Task: estimate the PBEsol result for Cu3AsSe4 (space group Fmm2).
Answer: volume 21.1 Å³/atom

Task: estimate the optB88-vdW result for a free-standing 2D crystal of HfZrSe3Te (space group P21/m) (2 monolayers).
Answer: calculated band gap 0.00 eV

Task: estimate the MACE-MPA-0 (machine-learned potential) result for Ir2RhAl3 (space group P-3m1).
Answer: energy of formation -1.01 eV/atom

Q: What does PBE give for CoPt2Ni(110) surface (space group Pmmm) (6.5 Å thick film)?
A: The mean distance to the nearest neighbour is 2.604 Å, the distance between the film's outermost nuclei is 4.324 Å and the shortest distance between two atoms is 2.591 Å.

Q: What does PBEsol give for a neutral nitrogen vacancy in Ge2N2O (space group Cmc21) (30-atom supercell, referenced to the pure elements) (remark: doubtful)?
A: The defect formation energy is 2.83 eV.

Q: What does HSE06+D3(BJ) give for rock-salt SrTe(110) surface (7.1 Å thick film)?
A: The calculated band gap is 1.65 eV.
In experiments on bulk SrTe (Fm-3m), the smallest direct gap is 3.6 eV (optical spectroscopy).

Task: estimate the PBEsol result for NbRuAl2 (space group I-4m2) (remark: without LO-TO splitting).
Answer: top optical phonon 362 cm-1

Q: What does r2SCAN give for a neutral mercury vacancy in B2 MnHg (32-atom cell, Mn-rich growth conditions) (remark: doubtful: it includes the strain energy of another functional's geometry)?
A: The defect formation energy is 0.74 eV.

Task: estimate the PW91 result for FeNi4 (space group Immm).
Answer: calculated band gap 0.00 eV

Task: estimate the PBE result for AuYS2(11-20) surface (space group P3m1) (8.8 Å thick film).
Answer: distance between the film's outermost nuclei 7.163 Å

Q: What does LDA give for α-quartz BeF2(0001) surface (space group P3121) (8.8 Å thick film)?
A: The ionization energy is 9.22 eV.

Q: What does LDA give for β-GaAlO3(001) surface (11.0 Å thick film)?
A: The surface energy is 2.37 J/m2.

Q: What does SevenNet-0 (machine-learned potential) give for Ti2TaPd3SiGe2 (space group Pm)?
A: The transverse speed of sound in a polycrystal is 1.810 km/s and the elastic Debye temperature is 243.7 K.

Q: What does HSE06 give for ZnO?
A: The calculated band gap is 2.51 eV.
Measurements on ZnO (P63mc) find a band gap of 3.2 eV (bulk).

Q: What does PBEsol+D3(BJ) give for a (110)-oriented film of InSb (~14 Å thick, outermost Sb replaced by As)?
A: The ionization energy is 4.56 eV.

Task: estimate the PBE result for a (100)-oriented film of InBi (~10 Å thick, outermost Bi replaced by Sb).
Answer: mean distance to the nearest neighbour 3.110 Å, height between the outermost atoms 7.388 Å and distance from a replaced site to the nearest atom of the rest of the film 3.048 Å

Q: What does r2SCAN give for a lutetium-for-lanthanum substitution in La2BiO2 (space group I4/mmm) (Lu doping level: 10%)?
A: The lattice constant a is 4.047 Å, the lattice constant c is 14.13 Å, the mean distance from the doped site to its 4 nearest neighbours is 2.201 Å and the change in volume per atom is -1.956 %.

Task: estimate the LDA result for YScSi2O7 (space group C2).
Answer: lattice constant a 6.642 Å, lattice constant b 8.577 Å and lattice constant c 4.663 Å

Task: estimate the PBE result for ZrO2 (space group P42/nmc) (remark: doubtful: it includes the strain energy of another functional's geometry).
Answer: energy of formation -3.39 eV/atom
In experiments on ZrO2 (baddeleyite, P21/c), the formation enthalpy is -1100.6 kJ/mol.

Task: estimate the r2SCAN+rVV10 result for neutral lead on the sulfur site (next to 3 Pb) in Pb6Zn2S3Se5 (space group Pm) (supercell of 32 atoms).
Answer: net spin moment of the cell 1.996 μB and largest spin moment on one atom 0.635 μB

Q: What does LDA give for HgSO4 (space group Pmn21)?
A: The calculated smallest direct gap is 1.615 eV.

Q: What does LDA give for MgGeO3 ilmenite (remark: doubtful)?
A: The hole mass (harmonic mean over directions) is 1.992 m_e.

Task: estimate the PBE result for a molybdenum-for-tungsten substitution in hexagonal WC (space group P-6m2) (Mo doping level: 25%).
Answer: density of states within about 0.4 eV of the Fermi level 0.174 states/eV per atom

Q: What does PBE give for SnSeS(110) surface (space group Imma) (10.8 Å thick film)?
A: The surface energy is 0.24 J/m2.